DFT results

Compound  Space group  System  Functional  Remark  Result  experiment
NiNbZrP (010)  P2_1/m  3.6 Å thick film  DFT-r2SCAN  -  near-Fermi-level density of states (DOS, window half-width ≈ 0.2 eV) 0.728 states/eV per atom  -
AgY4SeS2  P2/m  Br atom occupying a S lattice site (site 2 of 2), 1 out of 8  DFT-r2SCAN  -  substitution energy 2.2 eV  -
AgPd2Sc2 (100)  P4/mbm  3.7 Å thick film  r²SCAN+SOC  -  computed energy band gap 0.0 eV  -
MnTa2F12  -  neutral F vacancy (site 6 of 6) in a sheet, 30-atom cell  r²SCAN+rVV10  -  E_vac − E_CBM 3.9 eV  -
ZrTiSi2Se2  P4mm  -  DFT-r2SCAN  -  lattice parameter a 3.519 Å; unit-cell edge length c 8.677 Å  -
Pt3Rh (110)  P4/mmm  7.8 Å thick film  DFT-PBEsol  -  E_vac − EF 5.6 eV  -
Ti3PtO  I4/mcm  neutral O vacancy, 40-atom cell, from the pure elements  SevenNet-l3i5 (machine-learned potential)  -  energy of formation 4.1 eV  -
AuKTe2 (100)  P4/mbm  4.0 Å thick film  revTPSS  doubtful: it includes the strain energy of another functional's geometry  E_surf 0.1 J m⁻²  -
In6GaSnP6  R3  far pair  r²SCAN+SOC  -  pair association energy (negative favors association) -0.380 eV  -
Al2In2P3As (11-20)  P3m1  4.0 Å thick film  DFT-PBEsol  -  E_surf 0.6 J m⁻²  -
Zn3CdMg2S6  Cm  neutral Zn-site vacancy (site 1 of 3), 48-atom simulation cell  DFT-r2SCAN  doubtful: the moment doesn't fit the electron count, so bands are partly filled on this k-mesh  net spin magnetic moment per cell 1.749 Bohr magnetons; highest spin moment of any atom 0.264 Bohr magnetons  -
K2CdSnS4  I-4  (100) surface, 14.5 Å film  DFT-PBEsol  -  computed energy band gap 1.8 eV  bulk K2CdSnS4 (monoclinic): band gap = 2.2 eV
Ta2W3C5  Amm2  neutral C vacancy (site 3 of 3), 30-atom cell  r²SCAN+D3(BJ)  -  near-Fermi-level density of states (DOS, window half-width ≈ 0.4 eV) 0.419 states/eV per atom  -
PtLu2  Pnma  -  DFT-HSE06  -  computed energy band gap 0.0 eV  -
NiHf2P (010)  P2_1/m  3.6 Å thick film  DFT-r2SCAN  -  E_vac − EF 3.7 eV  -
Hf2CuZn6  P-3m1  (10-10) surface, 9.2 Å film  DFT-HSE06  -  computed energy band gap 0.0 eV  -
Al5NiCo2Ru2  Amm2  -  DFT-PBEsol  -  near-Fermi-level density of states (DOS, window half-width ≈ 0.2 eV) 0.360 states/eV per atom; G_VRH 119.2 GPa; E_Hill 297.6 GPa; highest spin moment of any atom 0.095 Bohr magnetons; Poisson's ratio from the Hill-averaged bulk and shear moduli 0.248; longitudinal wave speed cL in a polycrystal 7.132 km/s  -
Sc5Y2N7 (100)  C2/m  10.2 Å thick film  DFT-PBEsol  -  ionisation energy 2.9 eV  -
TeSe3O8  Pm  -  HSE06+D3  doubtful: two programs disagree under rev-vdW-DF2  unit-cell edge length c 7.783 Å  -
stishovite (silica)  P4_2/mnm  (101) slab, 9.0 Å thick film  MVS  -  E_vac − E_CBM 1.9 eV  SiO2 (amorphous): electron affinity = 0.9 eV (300 K, approximate)
HgCd2MgTe4  I-4  -  MACE-MPA-0+D3(BJ) (machine-learned potential)  -  G_VRH 11.58 GPa; E_Hill 31.61 GPa; second-order elastic constant C11 47.39 GPa; second-order elastic constant C12 35.24 GPa; second-order elastic constant C13 34.82 GPa; second-order elastic constant C33 46.42 GPa  -
Zn3Hg2CdSe6  Pmm2  neutral Se-site vacancy (site 5 of 6), 24-atom simulation cell  r²SCAN+rVV10  -  computed maximum bandgap in the neighbourhood of the Fermi energy 1.079 eV; computed HOMO-LUMO gap 1.079 eV  -
hexagonal triuranium octaoxide  -  Hf atom occupying a U lattice site, 16.7% Hf-doped  DFT-HSE06  doubtful  computed maximum bandgap in the neighbourhood of the Fermi energy 2.793 eV  U3O8 (Amm2): band gap = 1.89 eV (film, UV-vis spectroscopy)
SrCa2Te3  P-3m1  (10-10) surface, 11.8 Å film  DFT-HSE06  -  computed energy band gap 1.3 eV  -